Computed values

Q: What does r2SCAN+rVV10 give for Ca2 Cu1 Sb1 Te1 (P6_3/mmc)?
A: The volume per atom is 26.5 Å^3/atom.

Task: estimate the r2SCAN+rVV10 result for Be2 O7 V2 (C2/c).
Answer: volume per atom 10.6 Å^3/atom

Task: estimate the DFT-HSE06 result for Al2 Lu1 O6 Sc1 (Pmn2_1).
Answer: volume per atom 9.6 Å^3/atom

Q: What does r2SCAN+rVV10 give for As1 S6 Sb3 (P2_1) (spin polarisation off)?
A: The volume per atom is 24.4 Å^3/atom.

Q: What does r2SCANh give for As7 Cu24 I1 Po1 S31 (Cm)?
A: The volume per atom is 18.6 Å^3/atom.

Task: estimate the DFT-r2SCAN result for 1T-zirconium disulfide (P-3m1).
Answer: volume per atom 24.0 Å^3/atom

Task: estimate the r2SCAN+U result for inverse spinel nickel aluminate (Imma).
Answer: volume per atom 9.5 Å^3/atom

Q: What does DFT-r2SCAN give for Ir20 Y23 (R-3m)?
A: The volume per atom is 21.1 Å^3/atom.

Task: estimate the DFT-r2SCAN result for H4 Li1 Pd3 (Pm-3m).
Answer: volume per atom 8.2 Å^3/atom

Q: What does DFT-r2SCAN give for TaNb3N4 (P-6)?
A: The volume per atom is 11.4 Å^3/atom.

Q: What does DFT-r2SCAN give for Co3 Fe1 Ga1 Ge1 Ti2 (R3m)?
A: The volume per atom is 12.3 Å^3/atom.

Task: estimate the DFT-r2SCAN result for Ac1 In1 Pt4 (F-43m).
Answer: volume per atom 19.7 Å^3/atom

Q: What does DFT-r2SCAN give for Mg26 O25 (R-3)?
A: The volume per atom is 9.5 Å^3/atom.

Q: What does DFT-r2SCAN give for O7 Os1 Y3 (Cmcm)?
A: The volume per atom is 13.0 Å^3/atom.

Task: estimate the r2SCANh result for Cu1 O48 Re1 Sr23 W7 (P-1).
Answer: volume per atom 14.5 Å^3/atom

Task: estimate the DFT-r2SCAN result for Hf11 N16 Nb5 (I4mm) (spin polarisation off).
Answer: volume per atom 11.4 Å^3/atom

Task: estimate the r2SCAN+U result for Cd2V2O7 (Fd-3m).
Answer: volume per atom 11.1 Å^3/atom
Experimentally, Cd2V2O7 (P-1) has a volume of 12.79 Å³/atom (296 K, diffraction).

Q: What does DFT-r2SCAN give for H4 K1 Y1 (R-3m)?
A: The volume per atom is 15.7 Å^3/atom.

Task: estimate the r2SCAN+D4 result for Th2N3H2 (R-3m).
Answer: volume per atom 14.1 Å^3/atom

Q: What does DFT-r2SCAN give for Ca1 Lu4 N6 Zr1 (C2/m)?
A: The volume per atom is 13.3 Å^3/atom.

Task: estimate the DFT-r2SCAN result for Al3 Co4 Fe1 (P4/mmm).
Answer: volume per atom 11.4 Å^3/atom

Task: estimate the DFT-r2SCAN result for Co2 N3 W1 (Cm).
Answer: volume per atom 11.4 Å^3/atom

Task: estimate the r2SCAN+rVV10 result for Ag3Al5S9 (Cc).
Answer: volume per atom 21.0 Å^3/atom

Q: What does r2SCAN+rVV10 give for Al7Sb5Te3 (R3m)?
A: The volume per atom is 30.0 Å^3/atom.